Lattice constant c: calculated and measured

Ba4Ge3S9Cl2 (P63)
- measured: 12.054 Å (293 K, diffraction)
- calculated, PBEsol: 11.98 Å
- calculated, LDA: 11.82 Å
- calculated, PBE0: 12.18 Å

chalcopyrite CdSnP2
- measured: 11.513 Å (X-ray diffraction)
- measured: 11.52 Å
- measured: 11.514 Å (chalcopyrite, 298 K)
- calculated, PBEsol: 11.56 Å
- calculated, PBE0: 11.57 Å
- calculated, PBE: 11.72 Å

KC (I41/acd)
- measured: 14.69 Å
- measured: 14.664 Å (298 K, powder X-ray diffraction)
- measured: 14.521 Å (10 K, powder X-ray diffraction)
- calculated, HSE06: 14.56 Å
- calculated, PBEsol: 14.34 Å

delafossite CoPdO2 (R-3m)
- measured: 17.73 Å (3R delafossite, 300 K)
- measured: 17.743 Å (delafossite)
- calculated, HSE06: 17.61 Å
- calculated, revPBE+D3: 17.81 Å
- calculated, LDA: 17.49 Å

BaCe2ZnS5 (I4/mcm)
- measured: 13.658 Å (diffraction)
- calculated, PBEsol: 13.5 Å

Li10N3Br (P-6m2)
- measured: 3.865 Å (powder X-ray diffraction)
- calculated, HSE06: 3.834 Å

tetragonal SrZrO3 (I4/mcm)
- measured: 8.295 Å (tetragonal, high-temperature form, above 900 C)
- calculated, r2SCAN: 8.358 Å
- calculated, PBEsol: 8.332 Å
- calculated, PBE: 8.397 Å

Ge4Sb2Te7 (R-3m)
- measured: 72.79 Å (trigonal)
- calculated, r2SCAN+rVV10: 72.6 Å